Calculated properties

Task: estimate the DFT-PBE result for LaScTaNbO8 (#82).
Answer: electron effective mass 2.60 m_e

Q: What does revTPSS give for Li2Mg4GaAg (#123)?
A: The volume is 18 Å³/atom.

Task: estimate the MACE-MPA-0 (machine-learned potential) result for monoclinic In2Ge2O7(110) (t_film = 10.5 Å).
Answer: surface energy 0.7 J/m2

Q: What does DFT (LDA) give for a neutral vacancy on the Zn sublattice (V_Zn) (site 3 of 4) in MgZn4O5 (#8) (supercell size: 30 atoms)?
A: The net spin moment of the cell is 2 μB and the largest spin moment on one atom is 0.312 μB.

Task: estimate the DFT-PBEsol result for a neutral Sb-on-Mg antisite defect (Sb_Mg) (10-fold site) in Mg4AlSb (#166) (supercell size: 24 atoms) (remark: doubtful).
Answer: density of states within about 0.4 eV of the Fermi level 0.267 states/eV per atom

Task: estimate the DFT-PBE result for the (11-20) surface of delafossite CuInO2 (R-3m) (8.4 Å film).
Answer: mean distance to the nearest neighbour 1.922 Å, distance between the film's outermost nuclei 6.710 Å and shortest distance between two atoms 1.831 Å

Task: estimate the r²SCAN+SOC result for beta-tin-type InSb (#119).
Answer: density of states within about 0.2 eV of the Fermi level 0.387 states/eV per atom and mean Fermi velocity 12.64 10⁵ m/s

Task: estimate the DFT-PBE result for CuAl (#221).
Answer: volume 13 Å³/atom
Experimentally, CuAl (C2/m) has a volume of 14.03 Å³/atom (diffraction).

Q: What does HSE03 give for a 2D form of Sn3Se3S2O (remark: doubtful: it includes the strain energy of another functional's geometry)?
A: The energy of mixing from Sn3Se4S2 and Sn3S2O4 as such sheets is 50.76 meV/atom.

Task: estimate the DFT-PBE result for a S atom occupying a P lattice site (S_P) (site 2 of 3) in Al4P3As (#160) (sublattice concentration 1/12).
Answer: substitution energy 0.4 eV

Q: What does DFT-PBEsol give for MnCoBi4 (#10)?
A: The magnetic moment is 0.5 μB/atom.

Task: estimate the DFT-PBEsol result for CoCuSn2(11-20) (#164) (t_film = 4.0 Å).
Answer: work function 4.5 eV